Simulation summary

Crystal, Space group, Case, Theory, Remark, Result, experiment
Mg1 S2 Sn1, P4/nmm, at 2 GPa, optB88-vdW, -, m_e* 0.76 m₀, -
ordered BiTe₀.₅Se₀.₅, P3m1, (0001)-plane biaxial strain: +0.75%, revPBE+D3(BJ), -, V/N 31 Å^3/atom, -
Mo1 N2 Nb1, P-3m1, -, DFT-LDA, -, ΔE_f -1.4 eV per atom, -
Mo1 Ta1, Pm-3m, (111)-plane biaxial strain: +1%, vdW-DF-cx, -, lowest zone-center optical phonon frequency (negative if imaginary) 223.8 cm⁻¹, -
ordered Hf₀.₅Zr₀.₅, P-6m2, (0001)-plane biaxial strain: +1%, SevenNet-l3i5 (machine-learned potential), -, V/N 23 Å^3/atom, -
Ge1 Ti1, P6₃/mmc, -, DFT (PBE), -, DOS within ~0.2 eV of E_F 0.293 states/eV per atom; ⟨v_F⟩ 3.269 10⁵ m/s; arithmetic mean of the Voigt and Reuss shear moduli 17.59 GPa; E_VRH 49.22 GPa; Voigt-Reuss-Hill Poisson ratio ν_VRH 0.399, -
Pb7 S6 Se1, C2/m, -1% strain applied along the [001] axis, DFT (PBEsol), doubtful: the gap is so narrow that the bands may be crossed or inverted, theoretical lowest direct bandgap 0.165 eV, -
hexagonal cesium cadmium tribromide, -, -, PBE+D3(BJ), doubtful, hole effective mass m_h* harmonically averaged over directions 0.989 m₀, -
ordered Hf₀.₅Zr₀.₅O₂, P-4m2, +1% strain applied along the [110] axis, vdW-DF2, -, V/N 12 Å^3/atom, -
ordered Hg₀.₅Zn₀.₅S, P3m1, -1.5% strain applied along the [11-20] axis, PBE+D3, -, theoretical band-gap energy 0.4 eV, -
Fe2 Mn1, Fmmm, (001)-plane biaxial strain: -1.5%, DFT (PBE), -, DOS within ~0.2 eV of E_F 1.087 states/eV per atom; ⟨v_F⟩ 3.073 10⁵ m/s; spin polarization ratio near the Fermi energy 49.09 %; largest local spin magnetic moment μ_spin 2.226 μ_B; strain energy 8.178 meV atom⁻¹; mean in-plane stress σ_∥ (positive = tensile) -6.176 GPa, -
antiperovskite ZnCNi₃, -, (001)-plane biaxial strain: +3%, DFT (PBEsol), -, theoretical band-gap energy 0.0 eV, -
InS, F-43m, -, PBE+D3(BJ), -, ΔE_f -0.3 eV per atom, InS (Pnnm): formation enthalpy = -138.1 kJ/mol (298.15 K)
ordered Sn₀.₂₅Si₀.₇₅O₂, Immm, -, r²SCAN+rVV10, -, hole effective mass m_h* harmonically averaged over directions 1.339 m₀, -
Cr1 Mo1 N4 W2, P-3m1, -0.75% strain applied along the [11-20] axis, DFT-LDA, doubtful, V/N 9 Å^3/atom, -
Hf1 S1 Te1, -, "ultrathin sheet, in the unit cell of MoSTe", PBEsol+SOC, doubtful, E_vac − E_F 5.2 eV, -
barium zinc oxysulfide (BaZnOS), Cmcm, "uniaxial [100] strain of -3%, laterally clamped", r2SCAN meta-GGA, -, nearest-neighbor distance averaged over all atoms 2.267 Å; shortest S–X distance (X in the first shell) 2.288 Å; longest S–neighbour distance in the first coordination sphere 2.288 Å, -
AlSb, F-43m, on the lattice of GaSb, PET-OMAD-S (machine-learned potential), without LO-TO splitting, highest optical phonon frequency at Γ 319 cm⁻¹, unstrained AlSb (F-43m): highest zone-centre phonon = 319 cm⁻¹ (infrared reststrahlen reflectivity)
3R-copper scandium oxide, -, -, DFT (PBEsol), -, ΔE_f -2.4 eV per atom, -
InSe, -, sheet, RPBE, -, theoretical lowest direct bandgap 1.763 eV, -
K1 Na2 O3 V1, Pnma, -, PBE+U, -, ΔE_f -1.9 eV per atom, -
Ca2 O6 Ru1 Ti1, P4/mmm, -, PET-OMat-S (machine-learned potential), -, V/N 12 Å^3/atom, -
Mo1 Nb1, Cmmm, at 8 GPa, DFT (PBE), -, theoretical band-gap energy 0.0 eV, -
Au1 K1 Na2 O2, I4mm, -, DFT (PBEsol), -, V/N 18 Å^3/atom, Au1 K1 Na2 O2 (Pnnm): volume = 18.71 Å³/atom (diffraction)
Bi2 Ge1 Sb2 Te7, P3m1, -, rev-vdW-DF2, doubtful: the gap is so narrow that the bands may be inverted, m_e* 0.11 m₀, -
Nb1 O6 Pb2 Ti1, P4/mmm, -, r2SCAN meta-GGA, -, density of states at the Fermi level 0.234 states/eV per atom; spin polarization ratio near the Fermi energy 20.90 %, -
Cs2O6IBr, Cm, -1% biaxial strain in the (001) plane, DFT (PBEsol), -, strain energy 0.591 meV atom⁻¹; mean in-plane stress σ_∥ (positive = tensile) -0.344 GPa, -
Co1 Lu1 Se1 Te1, P3m1, -, r2SCAN meta-GGA, -, DOS within ~0.2 eV of E_F 0.686 states/eV per atom; ⟨v_F⟩ 3.283 10⁵ m/s, -
Pd1 Pt3 Si4, Pm, -, SevenNet-0 (machine-learned potential), -, V/N 15 Å^3/atom, -
cubic tin monotelluride, -, (0001)-plane biaxial strain: +1.5%, DFT (PBEsol), -, lattice constant a 6.321 Å; mass density 6.482 g/cm³; nearest-neighbor distance averaged over all atoms 3.160 Å; shortest Te–X distance (X in the first shell) 3.160 Å; longest Te–neighbour distance in the first coordination sphere 3.161 Å; ε_⊥ (normal to the (0001) plane) -1.525 %, "unstrained SnTe (Fm-3m): a = 6.31 Å (single crystal, single-crystal X-ray diffraction), density = 6.48 g/cm³"
Hf1 S2 Se2 Sn1, -, "ultrathin sheet, uniaxially strained in-plane by +3%, normal to a shortest lattice vector, remaining dimensions unchanged", DFT (PBE), -, "strain energy 4.960 meV atom⁻¹; σ_2D (uniaxial, tensile positive) 1.139 N/m", -
Li2 Nb1 O6 Ta1, Cm, -, MACE-MPA-0 (machine-learned potential), -, ΔE_f -2.7 eV per atom, -